Simulation summary

At the PBEsol level, Sc2HfO4 (Cmmm, orthorhombic) shows a DOS within ~0.2 eV of EF of 0.325 states/eV per atom, a Voigt–Reuss–Hill shear modulus of 86.97 GPa, an E_Hill of 214.8 GPa, a Voigt-Reuss-Hill Poisson ratio ν_VRH of 0.235, a polycrystalline P-wave velocity of 6.219 km/s and a polycrystalline shear wave velocity of 3.660 km/s.
According to r2SCAN, Sc3Zr2TiCo6 (Cmmm, orthorhombic) (ε_biax = -2.4% in the (001) plane) (remark: doubtful) has a min. optical phonon freq. at Γ (imag. as negative) of 120.6 1/cm.
At the r2SCAN level, scandium sesquiselenide (R-3c, rhombohedral) shows a ΘD (elastic) of 313.3 K.
According to PBEsol, MoGeSi (Fdd2) has a min. optical phonon freq. at Γ (imag. as negative) of 123.6 1/cm.
According to HISS, NaCl-type indium(III) arsenide (ε_biax = +2% in the (001) plane) (remark: without LO-TO splitting) has a maximum zone-center phonon frequency (no LO-TO splitting) of 132 1/cm. When unstrained InAs (zincblende, F-43m) is measured, the highest zone-centre phonon is 217.4 cm⁻¹ (300 K, polarized micro-Raman).
According to r2SCAN, Cs2SbO3F (I4mm, tetragonal) has a cell volume per atom of 18 Å3/atom.
At the PBEsol level, LaNi2P2 (I4/mmm, tetragonal) (ε_biax = +2% in the (001) plane) shows an ab-plane electron-phonon resistivity at 300 K of 35.77 μΩ·cm, a ρc (phonon-limited, 300 K) of 21.12 μΩ·cm, an e-ph coupling constant of 0.478 and an electronic mean free path ℓ at 300 K of 6.672 nm. In experiments on unstrained LaNi2P2 (I4/mmm), the resistivity is 152 μΩ cm (polycrystal, 300 K, four-probe ac).
At the HSE06 level, InGaB2N4 (I-42m, tetragonal) (at 3 gigapascals) shows a calculated Eg (direct) of 3.367 eV.
According to MS2, LaAgCdSb2 (P3m1, trigonal) (at 3 gigapascals) has a calculated Eg (direct) of 0.681 eV.
According to HSE06, Cd2HgZnSe3S (Pmm2) (-1.2% biaxial strain in the (001) plane) has a longest center-to-vertex distance in the Hg coordination polyhedron of 2.657 angstrom and an out-of-plane strain normal to (001) of 1.579 %.
According to HSE12, Cd3HgTe4 (R3m) has a calculated Eg (direct) of 1.188 eV. Measurements on Cd0.75Hg0.25Te (alloy, F-43m) find an optical gap of 1.15 eV (film, electrodeposited as x = 0.72, annealed at 300 C with Hg loss, optical absorption).
At the LDA level, Mg2Mn2SeTe3 (P-4m2, tetragonal) (remark: not the ground state) shows a cell volume per atom of 30 Å3/atom.
At the PBEsol level, Ti3AuN (Pm-3m, cubic) (ε_biax = +3% in the (001) plane) shows a min. optical phonon freq. at Γ (imag. as negative) of 121.3 1/cm.
According to LDA, TiMo5CuAg (Pmm2) has a calculated band gap of 0.0 eV.
According to PET-OMat-S (machine-learned potential), TaWMo2P4 (Fmm2) has a bulk modulus B0 of 208 GPa.
According to PBEsol, MgBeSnPbP2As2 (P1, triclinic) has a ΔEf of -0.1 eV per atom.